Computed values

## KPt3AlO8 (space group Cm, monoclinic)
r2SCAN results
volume: 11.7 Å³/atom

## MgPtF6 (space group C2/m, monoclinic)
r2SCAN+rVV10 results
volume: 12.2 Å³/atom

## MgPd12Bi3 (space group P4/mmm, tetragonal)
r2SCAN results
volume: 16.7 Å³/atom

## Li3CuSe2 (space group Ibam, orthorhombic)
r2SCAN results
volume: 18.6 Å³/atom

## NiPt3B2 (space group C2/m)
r2SCAN results
volume: 12.1 Å³/atom

## VSe2 (space group P63/mmc)
r2SCAN+rVV10 results
volume: 20.5 Å³/atom

## IrPt3Sn4 (space group P2/m, monoclinic)
r2SCAN results
volume: 20.1 Å³/atom

## Sc2Pt2Ga3Al (space group Cm, monoclinic)
r2SCAN results
volume: 16.9 Å³/atom

## TaPt2Cu2 (space group C2/m, monoclinic)
r2SCAN results
volume: 14.2 Å³/atom

## CaPd6Al4 (space group P-6m2)
r2SCAN results
volume: 16.2 Å³/atom

## La2IrAg (space group Pnma, orthorhombic)
r2SCAN results
volume: 27.1 Å³/atom

## Ba2Mg6AgGa (space group R-3m, rhombohedral)
r2SCAN results
volume: 29.1 Å³/atom

## C14H13Cl2NO4 (space group P-1, triclinic)
r2SCAN+rVV10 results
volume: 10.2 Å³/atom

## Dy5Ga3 (space group I4/mcm, tetragonal)
r2SCAN results
volume: 25.4 Å³/atom
observed: volume = 25.57 Å³/atom (diffraction)

## Fr2Cu2Cl5 (space group Imma)
r2SCAN+rVV10 results
volume: 28.4 Å³/atom

## Na2NpS3 (space group C2/m, monoclinic)
r2SCAN results
volume: 23.1 Å³/atom